Calculated properties

Within AM05, tetragonal LiBSe2 (space group I-42d) is found to have a theoretical E_gap of 2.0 eV.
Within GW (G₀W₀@HSE06), rhombohedral ordered Ga0.25Al0.75N (space group R3m) (external pressure of 4 GPa) is found to have a theoretical E_g (direct) of 5.236 eV. As measured, Ga0.25Al0.75N (alloy, wurtzite, P63mc) has a band gap of 5.25 eV (film, 300 K, deep-UV photoluminescence).
Within r2SCAN meta-GGA, SrSnHgO2Cl2 (space group Cm) is found to have a formation energy of -1.7 eV/atom.
tetragonal ordered Cd0.25Hg0.25Zn0.5S (space group P-42m) was studied in r2SCAN meta-GGA, where its theoretical E_gap equals 1.4 eV.
Within MS1, monoclinic LaNbS4 (space group C2/c) is found to have an average volume per atom of 24 A^3/atom.
Within HSE06 hybrid DFT, orthorhombic ordered Ba0.5Ca0.5PdAl2 (space group Amm2) (remark: without LO-TO splitting) is found to have a highest phonon wavenumber at q = 0 (without LO–TO splitting) of 316 cm-1.
Within DFT (PBEsol), tetragonal TiWGeSi3 (space group P4mm) is found to have a K_0 of 178 GPa.
Within DD-RSH-CAM, orthorhombic PF3 (space group Ama2) (external pressure of 1 GPa) is found to have a theoretical E_g (direct) of 10.93 eV.
Within PET-OMAD-S (machine-learned potential), HfTaN2 (space group P-3m1) (remark: without LO-TO splitting) is found to have a highest phonon wavenumber at q = 0 (without LO–TO splitting) of 493 cm-1.
Within DFT (PBEsol), tetragonal NbVAu2 (space group P4/mmm) (+0.75% equibiaxial strain in (110)) (remark: without LO-TO splitting) is found to have a highest phonon wavenumber at q = 0 (without LO–TO splitting) of 213 cm-1.
cubic MnCu4In (space group F-43m) was studied in r2SCAN meta-GGA (remark: without LO-TO splitting), where its highest phonon wavenumber at q = 0 (without LO–TO splitting) equals 330 cm-1.
Within HSE06 hybrid DFT, monoclinic Lu6N3S2O (space group C2/m) is found to have an average DOS within approximately ±0.4 eV of the Fermi level of 0.219 states/eV per atom.